Compound & Space group & Case & Theory & Remark & Result & experiment \\
\hline
monoclinic Ga$_{3}$AlN$_{2}$P$_{2}$ & Cm, monoclinic & - & LDA & - & density of states N(E) averaged over approximately E$_{F}$ ± 0.2 eV 0.084 states/eV per atom & - \\
trigonal MnVAsP & P3m1, trigonal & at 3 GPa & optB86b-vdW & - & density of states N(E) averaged over approximately E$_{F}$ ± 0.2 eV 0.714 states/eV per atom; mean Fermi velocity ⟨v$_{F}$⟩ 2.254 10⁵ m/s; spin polarization around the Fermi energy 3.61 %; largest atomic spin magnetic moment 1.706 μB & - \\
orthorhombic intermetallic BaSrSn & Imm2, orthorhombic & - & LDA & - & density of states N(E) averaged over approximately E$_{F}$ ± 0.2 eV 0.986 states/eV per atom & - \\
cubic intermetallic Be$_{2}$Cu & Fd$\bar{3}$m, cubic & at 9 GPa & LAK & - & density of states N(E) averaged over approximately E$_{F}$ ± 0.2 eV 0.143 states/eV per atom & - \\
niobium molybdenum telluride (NbMoTe$_{4}$) & - & 2D sheet, +2% biaxial strain in its plane & PBEsol & - & density of states N(E) averaged over approximately E$_{F}$ ± 0.2 eV 0.764 states/eV per atom; strain energy 7.393 meV/atom; average in-plane stress (tensile positive) 1.643 N/m & - \\
tetragonal hafnium zirconium nitride (HfZr$_{2}$N$_{3}$) & I4/mmm, tetragonal & +1% biaxial strain in the (100) plane & PBE & doubtful: the k-mesh, or the interpolation on it, may be too coarse & density of states N(E) averaged over approximately E$_{F}$ ± 0.2 eV 0.306 states/eV per atom & - \\
CsCl-type ScCu & - & - & LDA & - & density of states N(E) averaged over approximately E$_{F}$ ± 0.2 eV 0.659 states/eV per atom; mean Fermi velocity ⟨v$_{F}$⟩ 4.946 10⁵ m/s; shear modulus (VRH average) 44.33 GPa; E$_{VRH}$ 116.8 GPa; elastic stiffness c11 150.6 GPa; elastic stiffness c12 84.40 GPa & - \\
monoclinic intermetallic Hf$_{4}$CoCu & C2/m, monoclinic & -0.75% uniaxial strain along [010] & PBE & - & density of states N(E) averaged over approximately E$_{F}$ ± 0.2 eV 0.764 states/eV per atom; spin polarization around the Fermi energy 4.96 %; largest atomic spin magnetic moment 0.831 μB; strain energy 0.474 meV/atom; σ$_{uniaxial}$ (tensile > 0) -1.229 GPa & - \\
cubic titanium sulfide (TiS$_{2}$) & Fm$\bar{3}$m, cubic & on the lattice of ZrS2 & RPBE & doubtful & density of states N(E) averaged over approximately E$_{F}$ ± 0.2 eV 0.915 states/eV per atom & - \\
orthorhombic intermetallic TaMo & Cmmm, orthorhombic & +1.5% biaxial strain in the (100) plane & PBE+SOC & - & density of states N(E) averaged over approximately E$_{F}$ ± 0.2 eV 0.743 states/eV per atom; mean Fermi velocity ⟨v$_{F}$⟩ 6.288 10⁵ m/s & - \\
VNiSi & F-43m & - & PBE & - & density of states N(E) averaged over approximately E$_{F}$ ± 0.2 eV 1.323 states/eV per atom; mean Fermi velocity ⟨v$_{F}$⟩ 1.348 10⁵ m/s; spin polarization around the Fermi energy 84.22 %; largest atomic spin magnetic moment 0.792 μB & - \\
rhombohedral manganese ruthenium germanide (Mn$_{3}$RuGe$_{4}$) & R3, rhombohedral & at 4 GPa & PBE & - & density of states N(E) averaged over approximately E$_{F}$ ± 0.2 eV 0.507 states/eV per atom; spin polarization around the Fermi energy -28.78 %; largest atomic spin magnetic moment 2.377 μB & - \\
rhombohedral intermetallic AlRhCo$_{2}$ & R$\bar{3}$m, rhombohedral & - & PBE & - & density of states N(E) averaged over approximately E$_{F}$ ± 0.2 eV 1.280 states/eV per atom; mean Fermi velocity ⟨v$_{F}$⟩ 2.296 10⁵ m/s; spin polarization around the Fermi energy -18.57 %; largest atomic spin magnetic moment 1.073 μB & - \\
dyscrasite (Ag$_{3}$Sb) & Pmm2, orthorhombic & +1% biaxial strain in the (001) plane & PBE & - & density of states N(E) averaged over approximately E$_{F}$ ± 0.2 eV 0.277 states/eV per atom & - \\
ZrTiN2 & P4/mmm & - & r2SCAN & - & density of states N(E) averaged over approximately E$_{F}$ ± 0.2 eV 0.414 states/eV per atom; mean Fermi velocity ⟨v$_{F}$⟩ 7.387 10⁵ m/s & - \\
MnCoGe & P63/mmc & - & SCAN & - & density of states N(E) averaged over approximately E$_{F}$ ± 0.2 eV 0.544 states/eV per atom; spin polarization around the Fermi energy -1.46 %; largest atomic spin magnetic moment 3.334 μB & ordered moment 2.4 μB (hexagonal Ni2In-type, for Mn, NMR) \\
tetragonal calcium tantalum tin oxide (Ca$_{2}$TaSnO$_{6}$) & P4/mmm, tetragonal & at 5 GPa & LDA & - & density of states N(E) averaged over approximately E$_{F}$ ± 0.2 eV 0.398 states/eV per atom & - \\
orthorhombic intermetallic TaWNb & Amm2, orthorhombic & - & PBEsol & - & density of states N(E) averaged over approximately E$_{F}$ ± 0.2 eV 0.938 states/eV per atom & - \\
VSn2S6 & P-3m1 & - & r2SCAN & doubtful: the average over energy may be far from the value at the Fermi level itself, and can even change the other way & density of states N(E) averaged over approximately E$_{F}$ ± 0.2 eV 0.284 states/eV per atom & - \\
tetragonal CoNiGeSi & P4mm, tetragonal & +3% biaxial strain in the (100) plane & WC & - & density of states N(E) averaged over approximately E$_{F}$ ± 0.2 eV 0.518 states/eV per atom; mean Fermi velocity ⟨v$_{F}$⟩ 3.222 10⁵ m/s & - \\
La3AlC & Pm-3m & +2.4% shear strain between [110] and [001] & PBE & - & density of states N(E) averaged over approximately E$_{F}$ ± 0.2 eV 0.789 states/eV per atom & - \\
B2 SiCo & - & - & LDA & - & density of states N(E) averaged over approximately E$_{F}$ ± 0.2 eV 0.975 states/eV per atom; mean Fermi velocity ⟨v$_{F}$⟩ 2.722 10⁵ m/s; spin polarization around the Fermi energy -23.07 %; largest atomic spin magnetic moment 0.151 μB & - \\
monoclinic intermetallic CaAgZn & C2/m, monoclinic & +1.5% biaxial strain in the (001) plane & PBEsol & - & density of states N(E) averaged over approximately E$_{F}$ ± 0.2 eV 0.557 states/eV per atom; strain energy 2.261 meV/atom; mean in-plane stress σ$_{∥}$ (positive = tensile) 1.360 GPa & - \\
orthorhombic Co$_{3}$Ni$_{2}$Ge$_{2}$Si$_{3}$ & Cmmm, orthorhombic & - & LDA & - & density of states N(E) averaged over approximately E$_{F}$ ± 0.2 eV 0.737 states/eV per atom; spin polarization around the Fermi energy -8.93 %; largest atomic spin magnetic moment 0.200 μB & - \\
PdPtNi2O4 & C2/m & +1.2% biaxial strain in the (100) plane & PBE & - & density of states N(E) averaged over approximately E$_{F}$ ± 0.2 eV 0.677 states/eV per atom & - \\
trigonal AlBAs$_{2}$ & P$\bar{3}$m1, trigonal & - & rVV10 & - & density of states N(E) averaged over approximately E$_{F}$ ± 0.2 eV 0.376 states/eV per atom & - \\
orthorhombic intermetallic MnFeNi$_{2}$ & Pmmm, orthorhombic & +0.8% biaxial strain in the (001) plane & PBEsol & not the ground state & density of states N(E) averaged over approximately E$_{F}$ ± 0.2 eV 1.274 states/eV per atom; mean Fermi velocity ⟨v$_{F}$⟩ 2.241 10⁵ m/s; spin polarization around the Fermi energy 39.66 %; largest atomic spin magnetic moment 2.297 μB; strain energy 2.159 meV/atom; mean in-plane stress σ$_{∥}$ (positive = tensile) 3.605 GPa & - \\
CuSbCl2I2 & P3m1 & - & LDA & - & density of states N(E) averaged over approximately E$_{F}$ ± 0.2 eV 0.652 states/eV per atom & - \\
rhombohedral rhenium iridium copper nitride (ReIrCu$_{2}$N$_{6}$) & R$\bar{3}$, rhombohedral & at 12 GPa & PBEsol & - & density of states N(E) averaged over approximately E$_{F}$ ± 0.2 eV 0.560 states/eV per atom & - \\
rock-salt HfN & - & - & MS2 & - & density of states N(E) averaged over approximately E$_{F}$ ± 0.2 eV 0.295 states/eV per atom; mean Fermi velocity ⟨v$_{F}$⟩ 11.16 10⁵ m/s & - \\
tetragonal tantalum molybdenum carbide (TaMoC$_{2}$) & P4/mmm, tetragonal & on the lattice of TaNbC2 & PBE & - & density of states N(E) averaged over approximately E$_{F}$ ± 0.2 eV 0.477 states/eV per atom; mean Fermi velocity ⟨v$_{F}$⟩ 6.707 10⁵ m/s & - \\
rhombohedral calcium yttrium chromium oxide (CaY$_{2}$CrO$_{6}$) & R$\bar{3}$, rhombohedral & - & AM05 & - & density of states N(E) averaged over approximately E$_{F}$ ± 0.2 eV 0.563 states/eV per atom; spin polarization around the Fermi energy 100 %; largest atomic spin magnetic moment 1.912 μB & - \\